Computed values

| Compound | Space group | System | Functional | Result | measured |
|---|---|---|---|---|---|
| B₃Be₃F₄NaO₉Sr₃ | R3m, no. 160 | - | r²SCAN | cell length a 10.51 Å; cell length c 8.373 Å | a = 10.447, c = 8.309 Å (93 K, diffraction) |
| CaMgGe | P4/nmm | P substituting for Ge, 1 in 8 | r²SCAN | cell length a 4.380 Å; cell length c 7.293 Å; average nearest-neighbor distance at the 9-coordinate dopant site 3.007 Å; relative variation of the volume per atom -1.158 % | - |
| C₂CrO₆Rb | R-3, no. 148 | Ge_C defect, 1 out of 8 | HSE06 | cell length a 4.868 Å; cell length c 19.40 Å; average nearest-neighbor distance at the 3-coordinate dopant site 1.696 Å; relative variation of the volume per atom 2.988 % | - |
| AlHf₂Ni₂Sb | I-42d, no. 122 | - | HSE06 | cell length a 5.980 Å; cell length c 11.96 Å; density ρ 9.673 g/cm^3; average nearest-neighbor distance 2.556 Å; mean separation ⟨d⟩ between antimony and its 4 closest neighbors 2.597 Å | - |
| La₂N₃Ru | Immm, no. 71 | O_N defect (next to 2 Ru), 1 out of 15 | r²SCAN | cell length a 3.677 Å; lattice parameter b 3.836 Å; cell length c 13.13 Å; average nearest-neighbor distance at the 2-coordinate dopant site 2.077 Å; relative variation of the volume per atom 0.132 % | - |
| Ca₃O₆W | R-3, no. 148 | S_O defect (site 2 of 2), 1 out of 24 | HSE06 | cell length a 9.409 Å; cell length c 11.15 Å; average distance from the dopant atom to the nearest neighboring atom 2.479 Å; relative variation of the volume per atom 2.155 % | - |
| Bi₂NTi₆ | - | thin (0001)-oriented layer, film thickness ~14 Å, plane indexed on the ordered lattice | PBEsol | cell length a 5.943 Å; average nearest-neighbor distance 2.248 Å; thickness between the outermost atoms 12.56 Å | - |
| InSe₃Y | R3m, no. 160 | - | r2SCAN+D3(BJ) | cell length a 4.138 Å; cell length c 28.96 Å; density ρ 5.111 g/cm^3; average nearest-neighbor distance 2.651 Å; average interlayer distance d 9.653 Å | - |
| In8PAs3Sb4 | Pm | - | r²SCAN | cell length a 6.289 Å; lattice parameter b 4.458 Å; cell length c 17.89 Å | - |
| F₂O₆P₂Zr | - | atomically thin sheet | HSE06 | cell length a 5.446 Å; thickness between the outermost atoms 6.267 Å | - |
| NTaW | P4/nmm, no. 129 | - | r²SCAN | cell length a 3.078 Å; cell length c 7.867 Å; density ρ 16.87 g/cm^3; average nearest-neighbor distance 2.195 Å; ⟨dNN⟩ for W 2.190 Å | - |
| Nb₁₄SnTa | P4/mmm, no. 123 | - | r²SCAN | cell length a 6.630 Å; cell length c 6.645 Å | - |
| Y2CoAg | P4/mmm | - | PBEsol | cell length a 3.355 Å; cell length c 7.272 Å | - |
| FeIr3 | Pm-3m | In substituting for Ir, 1 in 24 | r²SCAN | cell length a 3.826 Å; average nearest-neighbor distance at the 12-coordinate dopant site 2.766 Å; relative variation of the volume per atom 1.206 % | - |
| NiPt₂Zn | P4/mmm, no. 123 | Cu_Ni defect, 1 out of 8 | r²SCAN | cell length a 3.929 Å; cell length c 3.538 Å; average nearest-neighbor distance at the 12-coordinate dopant site 2.696 Å; relative variation of the volume per atom 0.967 % | - |
| Ba₂LaO₆Ta | R-3, no. 148 | F_O defect, 1 out of 18 | r²SCAN | cell length a 6.132 Å; cell length c 14.96 Å; average distance from the dopant atom to the nearest neighboring atom 2.275 Å; relative variation of the volume per atom 0.804 % | - |